Simulation summary

According to MACE-MPA-0 (machine-learned potential), LaHg3Al in I4mm has a bulk modulus K of 61 GPa. At the DFT-PBEsol level, HfAg2Zn in Fm-3m shows an enthalpy of formation of -0.06 eV per atom. At the hybrid DFT (HSE06) level, Nb3W in Pm-3n (shear strain of +1.12% between the [001] and [110] directions) shows a density of states within about 0.2 eV of the Fermi energy of 1.022 states/eV per atom, a strain energy Es of -0.488 meV atom⁻¹ and a shear stress σs of -0.572 GPa. According to DFT-PBEsol, CaIrGe3 in I4mm has a bulk modulus K of 99 GPa. According to PET-MAD-S 1.6 (machine-learned potential), SnSi7 in R3m (-3% biaxial strain parallel to (0001), zero out-of-plane strain) has a strain energy Es of 25.20 meV atom⁻¹ and an average in-plane normal stress (+ tensile, − compressive) of -6.595 GPa. According to PET-OMAD-S (machine-learned potential), Cd5HgZn2S8 in P3m1 has a bulk modulus K of 62 GPa. According to DFT (r2SCAN), LaHS2 in P21/m (uniaxially strained by -3% along [100], zero transverse strain) (remark: without LO-TO splitting) has a top zone-centre optical mode of 2679 cm-1. At the PET-MAD-S 1.6 (machine-learned potential) level, zinc telluride in F-43m (+0.8% axial strain in the [111] direction) shows a mean atomic volume of 28.6 Å³/atom. Experiment gives unstrained ZnTe (F-43m) a volume of 28.22 Å³/atom (diffraction). At the DFT-PBEsol level, tantalum monohydride in Cccm (remark: without LO-TO splitting) shows a top zone-centre optical mode of 1539 cm-1. According to MACE-MPA-0 (machine-learned potential), AgCd2GaSe2S2 in Fmm2 has an enthalpy of formation of -0.56 eV per atom. According to rev-vdW-DF2, AgCu2AsTe4 in I-42m has a density of states within about 0.2 eV of the Fermi energy of 0.413 states/eV per atom. According to GW (G₀W₀@HSE06), CaAl2TiO6 in R3 has a computed Eg (direct) of 5.978 eV.